Q: What does HSE06 give for ZrO2 (space group P42/nmc) (-1.5% biaxial strain in the (001) plane)?
A: The calculated minimum direct band gap is 5.884 eV.
In the lab, ZrO2 (tetragonal, P42/nmc) shows a smallest direct gap of 5.87 eV (film, nanostructure, 5 nm layers in Al2O3 nanolaminate, Al2O3 absorption subtracted, optical transmission and reflection).

Q: What does r2SCANh give for ilmenite magnesium titanium trioxide?
A: The calculated minimum direct band gap is 5.014 eV.
Experimentally, MgTiO3 (R-3) has a band gap of 3.7 eV (298 K).

Q: What does PBEsol give for AlGa₃O₆ (space group No. 146) ((101̄0) plane strained biaxially by -1.6%)?
A: The calculated minimum direct band gap is 3.641 eV.
In the lab, Al0.5Ga1.5O3 (alloy, monoclinic beta, C2/m) shows a band gap of 5.15 eV (film, XPS energy loss onset).

Q: What does GFN1-xTB (tight binding) give for 2H-WSe2 (space group P63/mmc) (+3% uniaxial strain along [11-20])?
A: The calculated minimum direct band gap is 1.766 eV.
Experiment gives unstrained WSe2 (2H, P63/mmc) a smallest direct gap of 1.78 eV (single crystal, 117 K, A exciton series limit, n = 2 to 5, thickness above 200 nm, exciton absorption series).